First-principles data

Within DD-r²SCANH, orthorhombic ZnCa2As2 (Cmc2_1, no. 36) is found to have a theoretical band gap of 1.77 eV.
Within PET-MAD-S 1.6 (machine-learned potential), orthorhombic Pb6S2Te3Se (Amm2, no. 38) is found to have an enthalpy of formation of -0.56 eV per atom.
Within PBEsol, anatase HfO2 (remark: without LO-TO splitting) is found to have an ω_max(Γ) of 659 cm⁻¹. In the lab, HfO2 (P21/c) shows a highest zone-centre phonon of 773 cm⁻¹ (Raman scattering).
TaWTiRu (F-43m) was studied in PET-OMAD-S (machine-learned potential), where its cell volume per atom equals 15.3 A^3/atom.